Simulation summary

At the SG4 level, L12 lanthanum tristannide shows a volume per atom of 26.3 Å³ per atom. Experimentally, it has a volume of 27.17 Å³/atom (diffraction).

At the HSE level, La2PtSe (P4/mmm) shows an E_form of -1.67 eV atom⁻¹.

At the BEEF-vdW level, ZrNbW (Imma) shows a volume per atom of 19.5 Å³ per atom.

According to r²SCAN, Mg6GeO8 (Fm-3m) (-3% (001) biaxial strain) has a ρ of 4.083 g/cm3, a mean NN distance of 1.969 Å, a shortest bond length from O to its first coordination sphere of 1.887 Å, a maximum first-shell bond length around oxygen of 2.142 Å and an ε_zz (z normal to the (001) plane) of 2.116 %.

According to r²SCAN+D3(BJ), K2ThIBr5 (Cm) has an E_form of -2.11 eV atom⁻¹.

According to HSE, ordered In0.8Al0.2P0.6Sb0.4 (Imm2) has a calculated bandgap of 0.72 eV.

According to HISS, A15 Ti3Ir has a volume per atom of 15.4 Å³ per atom. When it is measured, the volume is 15.64 Å³/atom (diffraction).

According to HSE, Nb2Mo2CN3 (P2/m) has a D(E) averaged from about 0.2 eV below to about 0.2 eV above E_F of 0.194 states/eV per atom.